Simulation summary

Formula & Space group & System & Method & Remark & Result & experiment \\
\hline
Cd4NSbBr2 & #119 & - & PET-OMAD-S (machine-learned potential) & - & lowest optical phonon frequency at Γ (imaginary shown as negative) -189.5 1/cm & - \\
MoTe2 & #58 & - & PET-OMat-S (machine-learned potential) & - & lowest optical phonon frequency at Γ (imaginary shown as negative) 80.57 1/cm & - \\
Mg3Co5O8 & #6 & - & rigid-ion Morse (force field) & not the ground state & lowest optical phonon frequency at Γ (imaginary shown as negative) 94.97 1/cm & - \\
tetragonal KHF2 & - & -1.5% uniaxial strain along [110] & GGA-PBEsol & - & lowest optical phonon frequency at Γ (imaginary shown as negative) 100.3 1/cm; mean high-frequency relative permittivity 1.945; directionally averaged long-wavelength refractive index 1.395 & unstrained KHF2 (I4/mcm): refractive index 1.327 (at 589 nm, least principal value) \\
WZ InP & - & -0.8% uniaxial strain along [1-100] & Vashishta (force field) & - & lowest optical phonon frequency at Γ (imaginary shown as negative) 77.69 1/cm & - \\
W3ZrN4 & #156 & - & PET-OMat-S (machine-learned potential) & - & lowest optical phonon frequency at Γ (imaginary shown as negative) 42.80 1/cm & - \\
Al2Rh & P4/mmm & +6.75% shear strain between [100] and [001] & r²SCAN & - & lowest optical phonon frequency at Γ (imaginary shown as negative) 161.0 1/cm & - \\
GaGe11 & Cm & - & PET-MAD-S 1.6 (machine-learned potential) & doubtful: it relaxed to a cell whose proportions differ from the given one's by over 8% & lowest optical phonon frequency at Γ (imaginary shown as negative) 26.88 1/cm & - \\
Hf4Cr2CN & #164 & - & PET-OMat-S (machine-learned potential) & - & lowest optical phonon frequency at Γ (imaginary shown as negative) 39.54 1/cm & - \\
Co6Pd & #164 & - & PET-OMat-S (machine-learned potential) & - & lowest optical phonon frequency at Γ (imaginary shown as negative) 31.88 1/cm & - \\
Mg2GaVP4 & #82 & +2% biaxial strain in the (100) plane & PET-OMAD-S (machine-learned potential) & - & lowest optical phonon frequency at Γ (imaginary shown as negative) 87.45 1/cm & - \\
CaGaGeH & #156 & +2% biaxial strain in the (0001) plane & GGA-PBE & - & lowest optical phonon frequency at Γ (imaginary shown as negative) 126.3 1/cm & - \\
CuAu-ordered Ga2SbAs & P-4m2 & +2.25% biaxial strain in the (100) plane, other dimensions held & PW91 & - & lowest optical phonon frequency at Γ (imaginary shown as negative) 68.38 1/cm & - \\
AlMoCo4 & #216 & - & EAM (force field) & - & lowest optical phonon frequency at Γ (imaginary shown as negative) 24.89 1/cm & - \\
GeSi5 & #119 & -0.5% biaxial strain in the (110) plane & Tersoff (force field) & - & lowest optical phonon frequency at Γ (imaginary shown as negative) 166.5 1/cm & - \\
LaTeCl & #129 & -1.2% uniaxial strain along [110] & r²SCAN & - & lowest optical phonon frequency at Γ (imaginary shown as negative) 63.21 1/cm & - \\
K2Ge2PSb & #156 & - & PET-MAD-S 1.6 (machine-learned potential) & - & lowest optical phonon frequency at Γ (imaginary shown as negative) 43.39 1/cm & - \\
β-Si3N4 & - & - & CHGNet 0.3.0 (machine-learned potential) & - & lowest optical phonon frequency at Γ (imaginary shown as negative) 138.8 1/cm & - \\
SnGeSe2 & - & two-dimensional structure & PET-OMAD-S (machine-learned potential) & - & lowest optical phonon frequency at Γ (imaginary shown as negative) 59.36 1/cm & - \\
MgTaNbO6 & #113 & - & GGA-PBEsol & - & lowest optical phonon frequency at Γ (imaginary shown as negative) -51.71 1/cm & - \\
TiSiO4 & #216 & - & SevenNet-l3i5+D3(BJ) (machine-learned potential) & - & lowest optical phonon frequency at Γ (imaginary shown as negative) -37.63 1/cm & - \\
LiBiH6 & #148 & - & PET-MAD-S 1.6 (machine-learned potential) & - & lowest optical phonon frequency at Γ (imaginary shown as negative) 259.9 1/cm & - \\
B3AlP2As2 & #160 & - & PET-OMat-S (machine-learned potential) & - & lowest optical phonon frequency at Γ (imaginary shown as negative) 73.02 1/cm & - \\
TiWPtCu & P4mm & - & PET-OMat-S (machine-learned potential) & - & lowest optical phonon frequency at Γ (imaginary shown as negative) 106.0 1/cm & - \\
KNbO3 & Pm-3m & - & GGA-PBEsol & - & lowest optical phonon frequency at Γ (imaginary shown as negative) -195.2 1/cm; mean high-frequency relative permittivity 6.532; directionally averaged long-wavelength refractive index 2.556; Δn (ne − no) 0.000 & electronic permittivity 4.69; KNbO3 (Amm2): refractive index 2.33 (at 633 nm), size of the birefringence 0.1478 (single crystal) \\
nitratine (NaNO3) & - & -1% biaxial strain in the (0001) plane & GGA-PBE & - & lowest optical phonon frequency at Γ (imaginary shown as negative) 68.49 1/cm; mean high-frequency relative permittivity 2.216; directionally averaged long-wavelength refractive index 1.489; Δn (ne − no) -0.226 & unstrained NaNO3 (R-3c): size of the birefringence 0.25 (at 589 nm); unstrained NaNO3 (nitratine, R-3c): refractive index 1.5 (at 589 nm, mean refractive index) \\
Ba2FeTaO6 & P4/mmm & - & PET-OMat-S (machine-learned potential) & not the ground state & lowest optical phonon frequency at Γ (imaginary shown as negative) 57.52 1/cm & - \\
CrFeNi2 & #99 & - & MEAM (force field) & - & lowest optical phonon frequency at Γ (imaginary shown as negative) 122.1 1/cm & - \\
Sr2ZrTiO6 & #225 & - & GGA-PBEsol & - & lowest optical phonon frequency at Γ (imaginary shown as negative) -143.5 1/cm; mean high-frequency relative permittivity 5.351; directionally averaged long-wavelength refractive index 2.313; Δn (ne − no) 0.000 & - \\
HfGeO4 & Cmmm & on the lattice of HfSnO4 & GGA-PBE & - & lowest optical phonon frequency at Γ (imaginary shown as negative) 93.44 1/cm & - \\
CrAl3 & #221 & - & GGA-PBEsol & - & lowest optical phonon frequency at Γ (imaginary shown as negative) 228.7 1/cm & - \\
BaB6 & #221 & +1.5% biaxial strain in the (111) plane & GGA-PBEsol & - & lowest optical phonon frequency at Γ (imaginary shown as negative) 171.5 1/cm & - \\